According to r²SCAN, a ScTiPd₂(211) slab in Fm3̄m, no. 225 has a γ_surf of 1.50 J m-2. According to r²SCAN, a TiTaB₃(111) slab in Cmcm, no. 63 has a vacuum work function of 4.27 eV. At the r2SCAN+rVV10 level, a neutral silver vacancy in Li₄Ag₅CuCd₄In₁₀S₂₄ in P4̄, no. 81 (Ag-rich) shows an E_f of 0.97 eV. According to r²SCAN, a Li₅TaO₅(010) slab in C2/m, no. 12 has an ionization potential of 5.72 eV. At the r²SCAN level, a Hf₉V₁₁Si₁₀(001) slab in P4, no. 75 shows a γ_surf of 2.40 J m-2. At the r2SCAN+rVV10 level, NaLi₂TlP₂O₇ in C222₁, no. 20 shows a density of 4.17 g cm⁻³, a formation energy with respect to competing phases of 24 meV per atom and an atomization energy per atom of 4.92 eV atom⁻¹. At the a learned potential, on a structure that the potential relaxed and DFT didn't level, CoB in P2₁3, no. 198 shows an equilibrium volume V0 from ML force field relaxation only (no DFT relaxation) of 7.85 Å^3/atom, a MLIP formation energy (MLIP-relaxed structure, no DFT relaxation) of -0.065 eV atom⁻¹ and a MLIP energy above competing phases (MLIP-relaxed structure, no DFT relaxation) of 294 meV per atom. Experiment gives CoB (Pnma) a volume of 7.86 Å³/atom (diffraction). According to PBE0, Ba4CaMgH12 in P-3m1 has a density of 3.84 g cm⁻³ and a formation energy with respect to competing phases of 33 meV per atom. According to r²SCAN, V₂W₇N₁₀ in Pmm2, no. 25 has an E_f of -0.59 eV atom⁻¹. At the r2SCAN+rVV10 level, Sr₂₄RhSi₇O₈ in Pm, no. 6 (remark: the magnetic order is undecided) shows a magnetization M of 0.03 μB per atom. According to r2SCAN+rVV10, CaBiO2Cl in I4mm has a shear modulus of 27 GPa and a Young's modulus E of 70 GPa. At the HSE06 level, IrSbS in Pca2₁, no. 29 shows a calculated bandgap of 1.77 eV. At the r²SCAN level, Bi₂Sb₂SiO₈ in Pcca, no. 54 shows an E_f of -1.72 eV atom⁻¹. At the rev-vdW-DF2 level, RuOsS₄ in P2₁/c, no. 14 shows an E_f of -0.56 eV atom⁻¹. According to HSE06, Sr2AgAsI2 in P63/mmc has a calculated bandgap of 1.32 eV. At the r2SCAN+rVV10 level, CsKAgNbS₄ in C2/c, no. 15 shows a conduction-band density of states effective mass of 4.99 m₀, a valence-band DOS effective mass of 4.37 m₀, a minimum energy separation to the next conduction band for states near the CBM of 0.01 eV, a minimum directional electron effective mass of 2.15 m₀, a maximum directional electron effective mass of 28.16 m₀ and an abs(Ec↑ − Ec↓) of 0.00 eV.